AuLa2 (Pnma) by r²SCAN+rVV10 => E_form -0.61 eV atom⁻¹
RbCr2F6 (P212121) by r²SCAN+U => ρ 3.27 g/cm³, formation energy ΔE_cp relative to the most competing phases 55 meV per atom
Li2Ca3Zn2As4 (P-3m1) by r²SCAN+rVV10 => mean atomic volume 20.5 Å³/atom
GaIrMn6 (P-6m2) by r2SCAN => maximum local magnetic moment 3.79 μ_B, μ_0M 0.76 T, absolute DOS spin polarization at E_F 24 %, energy by which FM order is favored over the best competing order -175 meV per magnetic atom
FeRbF3 (Cmmm) by r²SCAN+U => magnetic moment per atom 0.00 Bohr magnetons per atom; vs experiment: FeRbF3 (phase not stated): saturation moment per atom = 0.103 μB (1.46 K, weak spontaneous moment)
PtFe3Ba4O12 (Im-3) by PBE => mean atomic volume 12.8 Å³/atom
Sc4AsP3 (R-3m) by r2SCAN => E_form -1.67 eV atom⁻¹
CsMo2O13P3 (P2/c) by r²SCAN+U => mean atomic volume 15.2 Å³/atom
divanadium trioxide (V2O3) (Cmc21) by r²SCAN+U => magnetic moment per atom 0.80 Bohr magnetons per atom
LaCsS2 (R3m) by HSE06 => calculated E_g 3.42 eV
CuFeBr4 (P-42c) by r²SCAN+rVV10 => max. AM spin splitting 0.22 eV, average altermagnetic spin splitting 0.045 eV, energy of the lowest non-altermagnetic order relative to the lowest altermagnetic order 1.8 meV per magnetic atom
PbPtF6 (R-3) by r2SCAN => mean atomic volume 13.1 Å³/atom
Fe2SrO4 (Ama2), transition: Néel by r²SCAN fit to orders => Curie-Weiss temperature from energy mapping -1921 K, spin-wave bandwidth from exchange constants fitted to magnetic orderings 187 meV, magnon velocity from energy mapping 54.5 km/s
alpha-P3N5 (C2/c) by r2SCAN => modulus of elasticity in shear 93 GPa, Young's modulus (Y) 231 GPa
Ga2NiFe (Fm-3m) by r2SCAN => magnetic moment per atom 0.00 Bohr magnetons per atom
Ta2GdB6 (P63/mmc) by r2SCAN => E_form -0.66 eV atom⁻¹
Ti6K2O12S (C2/m) by r²SCAN+rVV10 => bulk modulus 50 GPa
Cu3Mn3As2N (P-62m) by r2SCAN => ρ 6.88 g/cm³, cohesion energy 3.59 eV atom⁻¹, density of states at the Fermi energy 0.21 per eV per atom
Hf2MnFe2Ga (Cmcm) by r2SCAN => magnetic moment per atom 0.00 Bohr magnetons per atom
Cu2Sr2O5 (Ima2) by PBEsol => magnetic moment per atom 0.00 Bohr magnetons per atom
Ni2HgSbTe2 (P63/mmc) by r2SCAN => E_form -0.20 eV atom⁻¹
PbAlRh2 (P63/mmc) by r2SCAN => magnetic moment per atom 0.00 Bohr magnetons per atom
HgPtCs2 (Cmcm) by PBE => E_form -0.12 eV atom⁻¹
Mg2PbSe3 (P-3m1) by r²SCAN+rVV10 => mean atomic volume 23.1 Å³/atom
Tb2Ba3O5I2 (I4/mmm) by r²SCAN+rVV10 (remark: 4f moments left out) => magnetic moment per atom 0.00 Bohr magnetons per atom
anhydrous magnesium sulfate (MgSO4) (P3121) by r2SCAN => mean atomic volume 13.9 Å³/atom; vs experiment: MgSO4 (Pnma): volume = 11.35 Å³/atom (293 K, diffraction)
hafnium(IV) selenite (Hf(SeO3)2) (P-3) by PBE => magnetic moment per atom 0.00 Bohr magnetons per atom
Fe3Co4Ir (Im-3m) by r2SCAN => magnetic moment per atom 2.21 Bohr magnetons per atom
Sr2TlPoO6 (P21/c) by r2SCAN => mean atomic volume 15.2 Å³/atom
Sc2LaN3 (P-3m1) by r2SCAN => ρ 5.53 g/cm³, formation energy ΔE_cp relative to the most competing phases 174 meV per atom, cohesion energy 6.18 eV atom⁻¹
FeMnLuO4 (Imma) by r2SCAN => magnetic moment per atom 0.00 Bohr magnetons per atom
Na5CaSiP (P-6m2) by r2SCAN => magnetic moment per atom 0.00 Bohr magnetons per atom